{"compound": "cubic chromium nitride", "method": "r²SCAN+rVV10", "remark": "not the ground state", "net magnetic moment μ [Bohr magnetons per atom]": 1.46}
{"compound": "Nb4VN5", "space_group": "I4/mmm", "system": "+3% equibiaxial strain in (100)", "method": "r²SCAN+D3(BJ)-ATM", "net magnetic moment μ [Bohr magnetons per atom]": 0.18}
{"compound": "Hf5CoBi3", "space_group": "P6_3/mcm", "method": "PBE", "net magnetic moment μ [Bohr magnetons per atom]": 0.00}
{"compound": "Ba3Mn2O6", "space_group": "R-3c", "method": "r²SCAN", "net magnetic moment μ [Bohr magnetons per atom]": 0.18}
{"compound": "MnCdTe2", "space_group": "R3m", "method": "LAK", "remark": "not the ground state", "net magnetic moment μ [Bohr magnetons per atom]": 1.25}
{"compound": "Zn2NiO3", "space_group": "P-3m1", "system": "-3% equibiaxial strain in (0001)", "method": "r²SCAN+rVV10", "net magnetic moment μ [Bohr magnetons per atom]": 0.00}
{"compound": "thortveitite-type manganese pyrophosphate", "space_group": "C2/m", "system": "+0.5% equibiaxial strain in (100)", "method": "AM05", "net magnetic moment μ [Bohr magnetons per atom]": 0.91}
{"compound": "VSnSe4", "system": "2D form", "method": "WC", "net magnetic moment μ [Bohr magnetons per atom]": 0.10}
{"compound": "TiBiFe2O6", "space_group": "R3", "method": "r²SCAN", "net magnetic moment μ [Bohr magnetons per atom]": 0.00}
{"compound": "HgMnTe2", "space_group": "P-4m2", "system": "-1.5% biaxial strain in the (001) plane", "method": "LDA", "net magnetic moment μ [Bohr magnetons per atom]": 0.00}
{"compound": "Li2FeO3", "space_group": "C2/m", "method": "PBE+U", "net magnetic moment μ [Bohr magnetons per atom]": 0.67}
{"compound": "B20-type manganese monogermanide", "method": "SCAN", "net magnetic moment μ [Bohr magnetons per atom]": 1.06, "expt.": "saturation moment per atom 1 μB (cubic B20 (FeSi type), ceramic, high-field magnetisation)"}
{"compound": "Ta2CrN3", "space_group": "P-62m", "system": "P = 3 GPa", "method": "PBEsol", "net magnetic moment μ [Bohr magnetons per atom]": 0.25}
{"compound": "LaCrGe3", "space_group": "P6_3/mmc", "system": "+3% [11-20] uniaxial strain", "method": "r²SCAN", "net magnetic moment μ [Bohr magnetons per atom]": 0.37, "expt.": "unstrained LaCrGe3 (hexagonal, P63/mmc): saturation moment per atom 0.25 μB"}
{"compound": "Co3Pd", "space_group": "P-6m2", "method": "r²SCAN", "net magnetic moment μ [Bohr magnetons per atom]": 1.46}
{"compound": "Ge2VSbTe5", "space_group": "P3m1", "method": "LDA", "net magnetic moment μ [Bohr magnetons per atom]": 0.23}
{"compound": "MgCd2CoO4", "space_group": "Cm", "system": "-3% [001] uniaxial strain", "method": "PBEsol", "net magnetic moment μ [Bohr magnetons per atom]": 0.00}
{"compound": "HfMoSe2Te2", "system": "2D form", "method": "AM05", "net magnetic moment μ [Bohr magnetons per atom]": 0.00}
{"compound": "Ca3Pd6NiP4", "space_group": "C2/m", "method": "PBE", "net magnetic moment μ [Bohr magnetons per atom]": 0.00}
{"compound": "iron telluride (FeTe)", "system": "2D form", "method": "HSE06", "net magnetic moment μ [Bohr magnetons per atom]": 1.43}
{"compound": "Bi2RuFeO6", "space_group": "R3", "system": "(11-20) in-plane biaxial strain of -3%, no out-of-plane cell relaxation", "method": "PBEsol", "remark": "doubtful", "net magnetic moment μ [Bohr magnetons per atom]": 0.20}
{"compound": "MnP2FeO6", "space_group": "R3", "method": "PBEsol", "net magnetic moment μ [Bohr magnetons per atom]": 0.10}
{"compound": "vanadium dioxide(R)", "system": "(110)-layered antiferromagnetic order", "method": "WC", "net magnetic moment μ [Bohr magnetons per atom]": 0.00}
{"compound": "FeCo2Ni", "space_group": "P4/mmm", "method": "PBE", "net magnetic moment μ [Bohr magnetons per atom]": 1.60}
{"compound": "Ni3Pd", "space_group": "Pmmn", "system": "spins ferromagnetic", "method": "rVV10", "net magnetic moment μ [Bohr magnetons per atom]": 0.57, "expt.": "Ni0.75Pd0.25 (alloy, Fm-3m): saturation moment per atom 0.59 μB"}
{"compound": "MgNiCr4O8", "space_group": "F-43m", "method": "PBEsol", "remark": "doubtful", "net magnetic moment μ [Bohr magnetons per atom]": 0.71}
{"compound": "FePd", "space_group": "P63/mmc", "method": "PBE", "net magnetic moment μ [Bohr magnetons per atom]": 1.63, "expt.": "FePd (alloy, Fm-3m): saturation moment per atom 1.685 μB (magnetic induction)"}
{"compound": "BaCaRuO4", "space_group": "I4mm", "method": "PBE", "net magnetic moment μ [Bohr magnetons per atom]": 0.14}
{"compound": "Fe2Co3Cu3", "space_group": "P-4m2", "method": "RPBE", "net magnetic moment μ [Bohr magnetons per atom]": 1.31}
{"compound": "LiErSe2", "space_group": "R-3m", "method": "PBE", "net magnetic moment μ [Bohr magnetons per atom]": 0.74}
{"compound": "CdCu3SnSiO8", "space_group": "R3m", "system": "-3% biaxial strain in the (0001) plane", "method": "r²SCAN", "net magnetic moment μ [Bohr magnetons per atom]": 0.21}
{"compound": "Li2VScO4", "space_group": "P2/m", "method": "PBE", "net magnetic moment μ [Bohr magnetons per atom]": 0.25}